Calculations on Pb3Zr2S7 (I4/mmm) with PET-OMat-S (machine-learned potential) (remark: without LO-TO splitting) yield a maximum zone-center phonon frequency (no LO-TO splitting) of 364 cm^-1.
Calculations on anatase-type tin(IV) oxide with HSE06@PBE yield a calculated bandgap of 3.32 eV. Measurements on SnO2 (P42/mnm) find a band gap of 3.6 eV (300 K, optical).
With DFT (PBEsol), we obtain for tantalum vanadium tungsten nitride (TaVWN3) (Amm2) (uniaxial strain ε = +2.4% along [001]) a calculated bandgap of 0.00 eV.
With PW91, we obtain for scandium aluminum nitride (Sc2AlN3) (P-3m1) an elastic stiffness c33 of 457.2 GPa, an elastic stiffness c44 of 133.8 GPa, a Poisson's ratio (Voigt–Reuss–Hill average) of 0.213, a longitudinal sound velocity v_l (polycrystalline) of 9.771 km/s, an aggregate shear-wave velocity V_S of 5.899 km/s and a Debye temperature Θ_D from the average sound velocity of 885.9 K.